Q: What does DFT (PBE) give for a sheet of GeI2?
A: The VBM depth below vacuum is 5.96 eV.

Q: What does DFT (PBEsol) give for a two-dimensional crystal of TbLaTe6 (under an in-plane biaxial strain of -0.8%)?
A: The average nearest-neighbour interatomic distance is 3.104 Å, the thickness excluding van der Waals radii is 9.234 Å, the minimum distance from Te to its nearest neighbors is 3.035 Å and the distance from Te to its farthest first-shell neighbor is 3.355 Å.

Task: estimate the DFT (LDA) result for Ba2TiPbO6 (space group No. 225).
Answer: directionally averaged hole effective mass (harmonic mean) 1.153 m_e, VRH shear modulus G 95.87 GPa, Young's modulus (Voigt–Reuss–Hill average) 239.8 GPa, elastic stiffness c11 301.0 GPa and elastic stiffness c12 89.96 GPa

Q: What does PET-OMAD-S (machine-learned potential) give for Lu3ZrN4 (space group No. 221)?
A: The compression modulus is 216 GPa.

Q: What does PW91 give for AuBe5-type ZrNi5 (space group No. 216)?
A: The density of electronic states g(E) within roughly 0.2 eV on either side of the Fermi level is 1.157 states/eV per atom, the spin polarization near the Fermi level is -21.94 % and the largest single-site spin moment (m_max) is 0.266 Bohr magnetons.

Task: estimate the PET-OMat-S (machine-learned potential) result for Fe2CoPdNi4 (space group Pmmm) (-1.5% uniaxial strain along [010]).
Answer: strain-induced change in total energy 1.240 meV/atom and uniaxial normal stress (compression negative) -2.257 GPa

Q: What does DFT (PBE) give for ordered Hf0.25Zr0.75S2 (space group No. 111) (at a pressure of 6 GPa)?
A: The atomic volume is 19.5 A^3/atom.

Task: estimate the HSEsol result for ordered W0.25Mo0.75O3 (space group No. 6).
Answer: theoretical direct band gap 3.511 eV

Q: What does DFT (r2SCAN) give for TiTaC2 (space group No. 166) (lattice fixed to that of ZrTaC2)?
A: The density of electronic states g(E) within roughly 0.2 eV on either side of the Fermi level is 0.323 states/eV per atom and the Fermi-surface average of vF is 6.496 10⁵ m/s.

Q: What does DFT (PBEsol) give for In3Ag5O4 (space group No. 6)?
A: The mean distance between the Ag site and its first-shell neighbors is 2.291 Å.

Q: What does TPSS give for PbGe (space group No. 216)?
A: The atomic volume is 33.1 A^3/atom.

Task: estimate the DFT (PBEsol) result for brannerite-type CdV2O6 (space group C2/m) (+1% biaxial strain in the (010) plane).
Answer: distance from V to its farthest first-shell neighbor 1.849 Å and lattice strain perpendicular to the (010) planes -0.621 %

Task: estimate the DFT (PBE) result for Mg3CdZn4O8 (space group Pm) (-1.2% biaxial strain in the (001) plane).
Answer: theoretical direct band gap 1.415 eV

Task: estimate the PW91 result for Zr5TaC4 (space group No. 156).
Answer: density of electronic states g(E) within roughly 0.2 eV on either side of the Fermi level 0.532 states/eV per atom

Task: estimate the DFT (PBEsol) result for calcite-type cadmium carbonate ((0001) plane strained biaxially by +3%).
Answer: directionally averaged hole effective mass (harmonic mean) 1.660 m_e, strain-induced change in total energy 10.33 meV/atom and ⟨σ∥⟩ (tension positive) 4.942 GPa

Q: What does PBE+U give for Sr4Cr6TeO16 (space group No. 5)?
A: The net spin moment is 0.00 Bohr magnetons per atom.

Task: estimate the PET-OMat-S (machine-learned potential) result for GeSi2N4 (space group No. 11) ((001) plane strained biaxially by -1.5%).
Answer: atomic volume 11.1 A^3/atom

Task: estimate the DFT (LDA) result for Na2PtO2 (space group No. 71) (ε_biax = +2.4% in the (001) plane, all other strains zero).
Answer: CBM effective mass 0.89 m_e

Q: What does PET-MAD-S 1.6 (machine-learned potential) give for fluorite-type Al2Cu (space group Fm-3m) (-0.5% biaxial strain in the (111) plane)?
A: The atomic volume is 15.8 A^3/atom.
Experimentally, unstrained Al2Cu (I4/mcm) has a volume of 14.96 Å³/atom (diffraction).

Task: estimate the LDA+U result for sodium lanthanum titanate (space group No. 123) (remark: doubtful).
Answer: directionally averaged hole effective mass (harmonic mean) 1.191 m_e

Task: estimate the DFT (PBEsol) result for hcp titanium (ε = +4.5% along [11-20], all other strain components zero).
Answer: density of electronic states g(E) within roughly 0.2 eV on either side of the Fermi level 1.162 states/eV per atom, Fermi-surface average of vF 2.627 10⁵ m/s and uniaxial normal stress (compression negative) 6.724 GPa

Q: What does DFT (PBEsol) give for W4N3 (space group No. 139)?
A: The density of electronic states g(E) within roughly 0.2 eV on either side of the Fermi level is 0.677 states/eV per atom.

Task: estimate the DFT (LDA) result for PdSTe (space group P3m1) (remark: doubtful).
Answer: Fermi-surface average of vF 5.304 10⁵ m/s

Q: What does r2SCAN+rVV10 give for HfVTi2O8 (space group No. 65) (remark: doubtful)?
A: The density of electronic states g(E) within roughly 0.4 eV on either side of the Fermi level is 0.229 states/eV per atom and the spin polarization near the Fermi level is 99.65 %.

Q: What does DFT (r2SCAN) give for half-Heusler ScNiBi (space group F-43m) (-2.4% biaxial strain in the (001) plane)?
A: The atomic volume is 19.4 A^3/atom.

Task: estimate the rev-vdW-DF2 result for TiMo3Se3Te5 (space group No. 156) ((0001) plane strained biaxially by +1.5%).
Answer: lattice parameter a 3.540 Å, lattice parameter c 26.83 Å, theoretical density 6.904 g/cm^3, average nearest-neighbour interatomic distance 2.657 Å, minimum distance from Mo to its nearest neighbors 2.578 Å and distance from Mo to its farthest first-shell neighbor 2.748 Å

Task: estimate the DFT (PBE) result for ordered BaSnSe1.5Te1.5 (space group No. 187) (at a pressure of 2 GPa).
Answer: lattice parameter a 7.269 Å, lattice parameter c 6.893 Å, theoretical density 5.958 g/cm^3, average nearest-neighbour interatomic distance 2.994 Å and ⟨d⟩ from the Sn site to its 8 NNs 3.012 Å

Q: What does DFT (PBEsol) give for NaPSeTe (space group No. 160)?
A: The E_f is -0.32 eV/atom.

Q: What does PBE+D3(BJ) give for indium monosulfide (space group No. 187) ((0001) plane strained biaxially by +1.5%)?
A: The atomic volume is 26.4 A^3/atom.
When unstrained InS (Pnnm) is measured, the volume is 23.29 Å³/atom (diffraction).

Task: estimate the DFT (PBEsol) result for ZnN2H4Se (space group No. 4) (remark: without LO-TO splitting).
Answer: highest-frequency Γ mode without LO–TO splitting 3313 1/cm

Q: What does DFT (PBE) give for VAuZn2 (space group No. 123) (lattice fixed to that of MnAuZn2)?
A: The theoretical electronic band gap is 0.00 eV.

Q: What does PBE+U give for SrAs2V2O8 (space group R-3)?
A: The E_f is -2.21 eV/atom.